Computed values

Crystal & Symmetry & System & Functional & Remark & Result & expt. \\
\hline
ordered GaAs$_{0.8}$Sb$_{0.2}$ & Cm, monoclinic & - & PBEsol & doubtful: the gap is so narrow that the bands may be crossed or inverted & calculated E$_g$ (direct) 0.133 eV & - \\
In$_2$GaSb$_3$ & P3m1, trigonal & neutral In monovacancy (V$_\text{In}$) (site 2 of 2), 24-atom cell & LDA & - & DOS near E$_F$ (about ±0.4 eV) 0.386 states/eV per atom & - \\
In$_2$CuIrSn$_2$(11$\bar{2}$0) surface & R$\bar{3}$m, rhombohedral & 6.7 Å film & MACE-MPA-0 (machine-learned potential) & - & E$_{surf}$ 0.6 J/m^2 & - \\
ferroelectric NaNO$_2$(010) surface & - & 10.8 Å film & PBE0@PBE & - & calculated E$_g$ (direct) 4.760 eV & bulk NaNO2 (Imm2): optical gap = 3.22 eV (77 K, optical absorption onset) \\
open-framework Si (Si24) & - & - & HSE06@PBE & - & calculated E$_g$ (direct) 1.140 eV & smallest direct gap = 1.51 eV (single crystal, optical absorption) \\
cubic BAs & F-43m & (110) surface, 20.4 Å film & r2SCAN+D3(BJ) & - & calculated bandgap energy 0.6 eV & BAs (cubic, F-43m): band gap = 2.1 eV (single crystal, (110) face, approximate, interior of cleaved surface, p-type, possible tip-induced band bending, scanning tunnelling spectroscopy) \\
kyanite (Al2SiO5) & P-1 & Mg substituting for Al (site 2 of 4), 1 in 8 & r2SCAN+rVV10 & - & total magnetic moment per cell 0.983 μ_B; largest local magnetic moment (spin contribution) 0.118 μ_B & - \\
alpha-PbO2-type SnO2 & Pbcn & (001) surface, 5.3 Å film & LDA & - & EA 6.7 eV & SnO2 (P42/mnm): electron affinity = 5 eV \\
Ta$_2$Si & I4/mcm, tetragonal & As dopant on a Si site (As$_\text{Si}$), 25% As & r2SCAN & - & lattice parameter a 6.155 angstrom; cell parameter along the c axis 5.122 angstrom; avg. dopant–NN distance (10 neighbors) 2.641 angstrom; atomic volume change ΔΩ/Ω$_0$ 0.997 % & - \\
VFe & Pm-3m & (110) surface, 8.0 Å film & r2SCAN+rVV10 & doubtful: it includes the strain energy of another functional's geometry & E$_{surf}$ 2.9 J/m^2 & - \\
AlN & F$\bar{4}$3m, cubic & P dopant on a N site (P$_\text{N}$), 1 in 27 & PBEsol & - & ΔE$_{sub}$ 4.4 eV & - \\
fcc Ru(110) surface & - & 5.3 Å film & EAM (force field) & - & E$_{surf}$ 2.9 J/m^2 & - \\
ordered Mo$_{0.75}$W$_{0.25}$Si$_2$ & Immm, orthorhombic & - & WC & - & DOS near E$_F$ (about ±0.4 eV) 0.127 states/eV per atom & - \\
wurtzite ZnS & P6$_3$mc, hexagonal & Br dopant on a S site (Br$_\text{S}$), under -0.5% of biaxial strain in the (0001) plane, 25% Br & HSE06 & - & calculated maximum gap around the Fermi energy 1.102 eV; calculated electronic gap between occupied and empty levels 0.000 eV & undoped ZnS (2H, P63mc): band gap = 3.91 eV (2 K, gap at Gamma) \\
PtPdTe$_2$S$_2$ & Pm, monoclinic & - & PBE+D3(BJ) & - & lattice parameter a 4.722 angstrom; lattice parameter b 3.825 angstrom; cell parameter along the c axis 6.643 angstrom & - \\
Au$_2$WS$_4$ & P$\bar{4}$2m, tetragonal & - & PBE+D3(BJ) & doubtful & static dielectric constant κ 8 & - \\
ZnIn$_2$(101) surface & I4/mcm, tetragonal & 8.7 Å film & PBE & - & mean nearest-neighbor separation 2.878 angstrom; z$_{max}$ − z$_{min}$ of the slab's atomic positions 7.375 angstrom; minimum distance between any two atoms 2.785 angstrom & - \\
3C-SiC & - & B dopant on a Si site (B$_\text{Si}$), 1 in 27 & PBEsol & doubtful: it includes the strain energy of another functional's geometry & ΔE$_{sub}$ 2.5 eV & - \\
spinel CdGa$_2$O$_4$ & Fd$\bar{3}$m, cubic & - & LDA & - & calculated maximum gap around the Fermi energy 1.644 eV; calculated electronic gap between occupied and empty levels 1.644 eV & band gap = 3.5 eV (powder, diffuse reflectance) \\
Zn$_6$Te$_2$S$_3$Se & Pmm2, orthorhombic & - & PET-OMAD-S (machine-learned potential) & - & heat of formation -0.6 eV atom⁻¹ & - \\
ordered Hf$_{0.5}$Ti$_{0.5}$Si$_2$ & F222, orthorhombic & Mo dopant on a Hf site (Mo$_\text{Hf}$), 1 in 6 & PBEsol & - & DOS near E$_F$ (about ±0.4 eV) 0.303 states/eV per atom & - \\
Sc$_2$AlGaO$_6$ & R3, rhombohedral & - & SevenNet-0 (machine-learned potential) & - & G$_H$ 83.55 GPa; Young's modulus E in the Hill approximation 219.6 GPa; frequency of the highest optical mode at Γ in the computed cell 657.7 1/cm; formation energy referenced to the R$\bar{3}$ phases of ScAlO$_3$ and ScGaO$_3$ 0.874 meV/atom; ν$_H$ 0.314; polycrystalline longitudinal sound velocity 8.364 km s⁻¹ & - \\
SrZn2N2 & P-3m1 & (11-20) surface, 3.6 Å film & PBE+D3 & - & calculated E$_g$ (direct) 0.467 eV & bulk SrZn2N2 (P-3m1): band gap = 1.6 eV (powder) \\
In3GaSe3S & P3m1 & neutral Ga-on-Se antisite (site 1 of 3), 32-atom cell, from the pure elements & PBE+D3(BJ) & - & ΔE$_f$ 2.7 eV & - \\
WAs(10$\bar{1}$0) surface & P6$_3$mc, hexagonal & 7.9 Å film & r2SCAN+rVV10 & doubtful: it includes the strain energy of another functional's geometry & E$_{surf}$ 0.0 J/m^2 & - \\
Hf$_2$TiC$_3$ & P$\bar{3}$m1, trigonal & neutral Ti monovacancy (V$_\text{Ti}$), 24-atom cell, from the pure elements & PBEsol & - & ΔE$_f$ 9.4 eV & - \\
LaNiZn & P31m, trigonal & Cu dopant on a Ni site (Cu$_\text{Ni}$) (6-fold site), 1 in 9 & PBEsol & - & ΔE$_{sub}$ 0.3 eV & - \\
Ta6CN2 & P312 & neutral O interstitial, 27-atom cell, from the pure elements & revTPSS & doubtful: it includes the strain energy of another functional's geometry & ΔE$_f$ -1.3 eV & - \\
La3Pt3Bi4 & I-43d & - & optB88-vdW & - & DOS near E$_F$ (about ±0.4 eV) 0.768 states/eV per atom & - \\
GaAlO3 & R3c & - & PBE & - & calculated bandgap energy 4.0 eV & GaAlO3 (alloy, R-3c): band gap = 6.45 eV (film, XPS energy-loss onset) \\
Hf$_2$Zr$_2$CN$_2$ & R3m, rhombohedral & neutral Hf self-interstitial (Hf$_\text{i}$), 28-atom cell, from the pure elements & PET-MAD-S 1.6 (machine-learned potential) & - & ΔE$_f$ 6.8 eV & - \\
As2Te3 & - & S substituting for As (6-fold site) in a sheet, 1 in 12 & PET-OMat-S+D3(BJ) (machine-learned potential) & - & ΔE$_{sub}$ 1.0 eV & - \\